Computed values

HSE06 gives C15H13Br2ClN2O3 (space group P-1) a theoretical band gap of 3.02 eV. HSE06 predicts that tetragonal Li4Am(BO3)2 (space group No. 136) has a theoretical band gap of 0.53 eV. r2SCAN+rVV10 predicts that monoclinic MnSbTe (space group No. 14) has a theoretical band gap of 0.00 eV. r2SCAN+U predicts that rhombohedral Ta3Mo(PO4)6 (space group No. 146) has a theoretical band gap of 2.49 eV. HSE06 predicts that monoclinic C7H5NO3S (space group No. 14) has a theoretical band gap of 4.61 eV. HSE06 predicts that orthorhombic Cs2FeVS4 (space group No. 70) has a theoretical band gap of 1.96 eV. HSE06 gives monoclinic magnesium molybdate (space group No. 15) a theoretical band gap of 4.42 eV. In experiments on MgMoO4 (C2/m), the optical gap is 4.97 eV (the energy at which the edge's Urbach tails converge, from 100 to 500 K, by optical absorption, on a single crystal). HSE06 predicts that monoclinic C10H8BrNO3 (space group No. 4) has a theoretical band gap of 3.77 eV. HSE06 gives rhombohedral K7Nb(SO4)6 (space group No. 148) a theoretical band gap of 4.50 eV. HSE06 predicts that AgBiSeS (space group P63mc) has a theoretical band gap of 1.37 eV. HSE06 gives monoclinic Bi2Te2O5(TeO3)2 (space group No. 14) a theoretical band gap of 4.06 eV. r²SCAN predicts that Ni3SnTe5 (space group P2/m) has a theoretical band gap of 0.00 eV.